## tetragonal ordered Hf$_{0.25}$Zr$_{0.5}$Ti$_{0.25}$S$_{2}$ (space group P$\bar{4}$m2)
HSE06 results
calculated smallest direct gap: 1.210 eV

## trigonal Cd2 Pb1 Se4 Zn1 (space group P3m1), under 4.5 GPa
PBE+D3(BJ) results
calculated band gap: 1.02 eV

## cubic Cd1 F8 Sr3 (space group Pm$\bar{3}$m)
PBEsol results
electron effective mass: 0.58 electron masses

## rhombohedral Ga1 O6 Ti3 (space group R3)
SevenNet-l3i5 (machine-learned potential) results
remark: without LO-TO splitting
highest zone-center phonon: 529 cm⁻¹

## CdO (space group P42/mnm)
PBE results
shear modulus (Hill average): 16.56 GPa
Young's modulus (Hill average): 46.54 GPa
elastic constant C11: 89.17 GPa
elastic constant C12: 68.08 GPa
elastic constant C13: 78.69 GPa
elastic constant C33: 134.5 GPa

## IrRhAl2 (space group P4/mmm), +2% biaxial strain in the (001) plane, other dimensions held
PET-OMat-S (machine-learned potential) results
energy relative to the unstrained cell: 15.12 meV/atom
mean in-plane stress, positive in tension: 8.524 GPa

## klockmannite CuSe (space group P63/mmc), -0.75% biaxial strain in the (0001) plane
r2SCAN results
density of states within about 0.4 eV of the Fermi level: 0.312 states/eV per atom
energy relative to the unstrained cell: 1.587 meV/atom
mean in-plane stress, positive in tension: -1.524 GPa

## cubic vanadium mononitride (VN) (space group Fm$\bar{3}$m), constrained to the NbN lattice
revPBE results
magnetic moment: 0.72 μB per atom

## hexagonal Ag3 Bi1 (space group P$\bar{6}$m2)
revPBE results
remark: doubtful: it includes the strain energy of another functional's geometry
energy relative to the Pm-3m structure: 86.28 meV/atom

## Hf1 S3 Se1 Sn1, two-dimensional (2D) nanosheet, +0.8% in-plane uniaxial strain perpendicular to the shortest lattice vector
revPBE results
electron effective mass: 0.35 electron masses

## rhombohedral Co1 Mo2 Ni1 Si2 (space group R$\bar{3}$m), uniaxial strain ε = -1.5% along [11$\bar{2}$0]
PBEsol results
volume: 14.2 Å³ per atom

## orthorhombic Nb2 Ru4 Ta1 Ti1 (space group Amm2), under 6 GPa
PBEsol results
density of states within about 0.2 eV of the Fermi level: 0.906 states/eV per atom

## orthorhombic Cd3 Ga2 Pt3 (space group Pmm2), uniaxial strain ε = +0.8% along [001]
PET-OMat-S (machine-learned potential) results
volume: 18.8 Å³ per atom

## K6BiSbO8 (space group P2)
PBEsol results
calculated smallest direct gap: 1.305 eV

## rhombohedral As2 S1 Te2 (space group R3m), constrained to the Sb$_{2}$STe$_{2}$ lattice
revPBE+D3(BJ) results
calculated smallest direct gap: 0.529 eV

## rhombohedral Bi1 Sb1 Se3 (space group R3m)
PBE+D3(BJ) results
shear modulus (Hill average): 25.33 GPa
Young's modulus (Hill average): 62.77 GPa
elastic constant C11: 89.82 GPa
elastic constant C12: 24.35 GPa
elastic constant C13: 25.34 GPa
elastic constant C33: 47.36 GPa

## rhombohedral ordered In$_{0.5}$Ga$_{0.5}$P$_{0.5}$As$_{0.5}$ (space group R3m)
LDA results
lattice constant a: 4.035 Å
lattice constant c: 19.96 Å
density: 5.140 g/cm³
mean distance to the nearest neighbour: 2.448 Å
shortest distance from In to its first shell of neighbours: 2.524 Å
longest distance from In to its first shell of neighbours: 2.543 Å

## orthorhombic tantala (Ta$_{2}$O$_{5}$) (space group Pmmn), under 12 GPa
PBE results
calculated smallest direct gap: 2.813 eV
measured: Ta2O5 (Amm2) at ambient pressure: band gap = 4.0 eV (powder, diffuse reflectance)

## orthorhombic ordered Cu$_{3}$Al$_{0.5}$Ga$_{0.5}$ (space group Pmm2)
SevenNet-l3i5 (machine-learned potential) results
lowest optical phonon at the zone centre (negative if imaginary): 84.55 cm⁻¹

## orthorhombic Cd2 Se2 Sn1 Te1 (space group Imm2)
PET-OMat-S (machine-learned potential) results
volume: 26.7 Å³ per atom

## rhombohedral As2 Ca1 Ga2 (space group R$\bar{3}$m)
PET-OMAD-S (machine-learned potential) results
remark: without LO-TO splitting
highest zone-center phonon: 272 cm⁻¹

## tetragonal copper iron selenide (CuFeSe$_{2}$) (space group P$\bar{4}$2m)
SevenNet-0 (machine-learned potential) results
volume: 20.8 Å³ per atom
measured: CuFeSe2 (P-42c): volume = 21.12 Å³/atom (diffraction)

## orthorhombic Re2 Ta1 Ti1 (space group Pmmm), (010)-plane biaxial strain: +1%
PBEsol results
longest distance from Ti to its first shell of neighbours: 2.767 Å
strain normal to the (010) plane: -0.887 %

## RbTlO (space group P4/nmm)
PBE results
hole mass (harmonic mean over directions): 1.024 m_e

## tetragonal In1 Rb1 Te2 (space group I4/mcm)
PBEsol results
remark: without LO-TO splitting
highest zone-center phonon: 183 cm⁻¹

## hexagonal C3 Mo2 Si1 Zr2 (space group P6$_{3}$mc)
PET-MAD-S 1.6 (machine-learned potential) results
volume: 12.9 Å³ per atom

## monoclinic S2 Se4 Sn2 V1 (space group Cm)
LDA results
density of states within about 0.2 eV of the Fermi level: 0.569 states/eV per atom
spin polarisation near the Fermi level: 49.63 %
largest spin moment on one atom: 0.854 μB

## tetragonal Ba2 O6 Sn1 Ti1 (space group P4/mmm), under 8 GPa
HSE06 results
calculated band gap: 4.12 eV

## tetragonal ordered Zr$_{0.4}$Hf$_{0.6}$N (space group I4/mmm)
PET-OMat-S (machine-learned potential) results
remark: without LO-TO splitting
highest zone-center phonon: 510 cm⁻¹

## HfZr3Se8 (space group P-3m1), +0.5% biaxial strain in the (0001) plane
GFN1-xTB (tight binding) results
remark: doubtful: it relaxed to a cell whose proportions differ from the given one's by over 8%
energy relative to the unstrained cell: 0.382 meV/atom
mean in-plane stress, positive in tension: 0.475 GPa

## trigonal I6 Ti1 V1 (space group P$\bar{3}$1m), uniaxial strain ε = +1% along [0001]
LDA results
magnetic moment: 0.31 μB per atom

## monoclinic hafnia, (010)-plane biaxial strain: +1%
LDA results
calculated smallest direct gap: 3.947 eV
measured: unstrained HfO2 (monoclinic, P21/c): smallest direct gap = 5.61 eV (powder, 300 K, diffuse reflectance)